DFT results

Crystal  Symmetry  Functional  Remark  Result  experimental value
LT-LiCoO2  -  PBE  -  atomic volume 8.2 A^3/atom  LiCoO2 (R-3m): volume 8.06 Å³/atom (diffraction)
Lu3YTe6  C2/m  r2SCAN+rVV10  -  crystal density 6.91 g/cc; decomposition energy ΔEd (compound minus competing phases) 53 meV atom⁻¹; cohesion energy 4.84 eV per atom  -
Hf3Mn2  I4/mmm  r2SCAN  -  maximum magnetic moment on an individual atom 3.58 μ_B; μ_0M_s 0.00 T; Fermi-level spin polarization magnitude 0.0 %; energetic preference for ferromagnetism over the lowest-lying alternative ordering -14 meV per magnetic atom  -
Li4CoPtO6  C2  r2SCAN+U  the magnetic order is undecided  total magnetic moment per atom 0.08 μ_B/atom  -
IO2  P21/c  diffusion Monte Carlo on cohesion (with LDA's fixed nodes)  -  atomisation energy per atom calculated with diffusion QMC 2.29 eV per atom  -
UPtAs  P63/mmc  r2SCAN  -  crystal density 13.41 g/cc; decomposition energy ΔEd (compound minus competing phases) -20 meV atom⁻¹; cohesion energy 5.68 eV per atom; total DOS at the Fermi energy 0.70 per eV per atom  -
Rb2Y2NF5  P4/mmm  r2SCAN  -  modulus of rigidity (G) 37 GPa; Young's modulus 93 GPa  -
SrS2O6  P21/c  r2SCAN  -  crystal density 2.44 g/cc; decomposition energy ΔEd (compound minus competing phases) 56 meV atom⁻¹; cohesion energy 4.67 eV per atom  -
AgIn2PSe2  I-4m2  r2SCAN  -  total magnetic moment per atom 0.00 μ_B/atom  -
Rb3LaI6  R3  DD-RSH-CAM with spin-orbit coupling  -  calculated minimum direct energy gap less the fundamental gap with the dielectric-dependent range-separated hybrid DD-RSH-CAM 0.00 eV  -
Na2MnF5  P4/mmm  r2SCAN+U  -  crystal density 2.75 g/cc; decomposition energy ΔEd (compound minus competing phases) 159 meV atom⁻¹  -
TbRhBi  P63mc  r2SCAN  -  atomic volume 22.9 A^3/atom  -
FeMoO5  P-1  r2SCAN+U  -  maximum magnetic moment on an individual atom 3.80 μ_B; μ_0M_s 0.13 T; energetic preference for ferromagnetism over the lowest-lying alternative ordering -33 meV per magnetic atom  -
Sr2BN2(N3)  C2/m  HSE06  -  calculated smallest valence-to-conduction band separation at the same k-point 3.77 eV  -
HgZnGeSe4  I-4  r2SCAN+rVV10  -  total magnetic moment per atom 0.00 μ_B/atom  -
MnFeO(PO4)  C2/c  r2SCAN+U  -  spin polarisation of the current along its most favourable direction 0.0 %; maximum altermagnetic spin splitting 0.00 eV; mean altermagnetic band splitting 0.000 eV; energy of the lowest non-altermagnetic order relative to the lowest altermagnetic order -4.8 meV per magnetic atom  -
Ni12Fe11TiO32  R3m  r2SCAN+U  -  formation enthalpy -1.56 eV per atom  -
Ti3O  R-3m  r2SCAN  -  crystal density 4.93 g/cc; decomposition energy ΔEd (compound minus competing phases) 99 meV atom⁻¹; cohesion energy 5.66 eV per atom; total DOS at the Fermi energy 0.67 per eV per atom  -
Ag3AuS2  R-3m  r2SCAN+rVV10  -  crystal density 7.06 g/cc; decomposition energy ΔEd (compound minus competing phases) 97 meV atom⁻¹; cohesion energy 3.27 eV per atom  Ag3AuS2 (uytenbogaardtite, R-3c): density 8.3 g/cm³
U3NiRu2Al3  P-62m  PBEsol  -  f-electron excitation energy to the unoccupied bands in the Hubbard-I approximation 2.7 eV  -
MnTcI6  R3  r2SCAN+U+rVV10  -  maximum magnetic moment on an individual atom 4.57 μ_B; μ_0M_s 0.00 T; energetic preference for ferromagnetism over the lowest-lying alternative ordering -19 meV per magnetic atom  -
BiTh2O5I  P4/nmm  r2SCAN+rVV10  -  total magnetic moment per atom 0.00 μ_B/atom  -
Pb2MgWO6  Fm-3m  DD-r2SCANH with spin-orbit coupling  -  calculated electronic band gap 3.83 eV  -
Lu2O2(SO3)  Cc  r2SCAN  -  crystal density 7.90 g/cc; decomposition energy ΔEd (compound minus competing phases) 39 meV atom⁻¹; cohesion energy 6.16 eV per atom  -
V3Si  P63/mmc  PBE  -  maximum magnetic moment on an individual atom 0.19 μ_B; μ_0M_s 0.15 T; Fermi-level spin polarization magnitude 21 %; energetic preference for ferromagnetism over the lowest-lying alternative ordering 3 meV per magnetic atom  -
PbSe  R-3c  r2SCAN+rVV10  -  calculated electronic band gap 1.34 eV  PbSe (Fm-3m): band gap 0.27 eV (approximate)
BaMg4GeSb2  P4/mmm  DD-r2SCANH with spin-orbit coupling  -  calculated electronic band gap 0.78 eV  -
EuAlF5  C2/c  r2SCAN  -  atomic volume 14.7 A^3/atom  -
K2CoTe2  Ibam  HSE06  -  calculated electronic band gap 2.90 eV  -
RbCuRu2O6  P-1  r2SCAN+rVV10  -  maximum magnetic moment on an individual atom 0.62 μ_B; μ_0M_s 0.00 T; energetic preference for ferromagnetism over the lowest-lying alternative ordering -14 meV per magnetic atom  -
ordered K0.5Li0.5Si  C2/c  HSE06  -  calculated electronic band gap 1.24 eV  -
KTlS  P21/m  r2SCAN+rVV10  -  crystal density 4.97 g/cc; decomposition energy ΔEd (compound minus competing phases) -28 meV atom⁻¹; cohesion energy 3.00 eV per atom  -